Simulation summary

| crystal | symmetry | system | observed | functional | remark | result |
|---|---|---|---|---|---|---|
| (010)-oriented O₆SnTa₂ surface | C2/m | 5.8 Å thick layer | - | MACE-MPA-0 (machine-learned potential) | - | surface energy 0.7 J m⁻² |
| wolframite-type iron(II) molybdate | - | - | FeMoO4 (C2/m): highest zone-centre phonon = 926 cm⁻¹ (nanostructure, Raman) | PET-OMat-S (machine-learned potential) | without LO-TO splitting | highest-frequency Γ mode without LO–TO splitting 797 cm⁻¹ |
| AlCuTe₄Zn₂ | I4̄2m | - | - | DFT (LDA) | - | theoretical widest band gap in the vicinity of the Fermi level 1.008 eV; theoretical ε(lowest unoccupied) − ε(highest occupied) 1.008 eV |
| AuCo₂Sn | Pmmm | neutral Sn vacancy, 32-atom supercell at +1% (100) epitaxial strain, {110} in tetragonal indexing | - | DFT-PBEsol | - | average outward displacement of the defect's nearest neighbors -0.168 angstrom; largest displacement of a host atom 0.270 angstrom |
| ScPdAg | Cmcm | (010) surface, 13.7 Å film | - | DFT (LDA) | - | theoretical Eg 0.0 eV |
| AgIn4AlSe8 | P-42m | neutral O interstitial, 28-atom cell | - | HISS | - | theoretical widest band gap in the vicinity of the Fermi level 1.685 eV; theoretical ε(lowest unoccupied) − ε(highest occupied) 1.685 eV |
| Mg2Pb3S5 | C2/m | Ga substituting for Pb (site 1 of 2), 1 in 12 | - | DFT-HSE06 | - | theoretical widest band gap in the vicinity of the Fermi level 0.469 eV; theoretical ε(lowest unoccupied) − ε(highest occupied) 0.000 eV |
| ZrPbO4 | I41md | - | - | DFT-PBEsol | doubtful | direction-averaged optical dielectric constant 6.212; orientationally averaged refractive index in the long-wavelength limit 2.492 |
| NaBa2O6At | Fm-3m | - | - | DFT-r2SCAN | - | electron effective mass 0.48 m_e |
| CoIrO₆Pb | P312 | neutral O self-interstitial, 27-atom host supercell, chemical potentials taken from the elemental phases | - | DFT-r2SCAN | - | formation energy E_f 1.2 eV |
| Ga₂LaSc₂ | I4/mmm | - | - | DFT-HSE06 | doubtful: it includes the strain energy of another functional's geometry | formation energy -0.6 eV/atom |
| CoIn2 | I4/mcm | (101) surface, 10.5 Å film | - | DFT (LDA) | - | theoretical Eg 0.0 eV |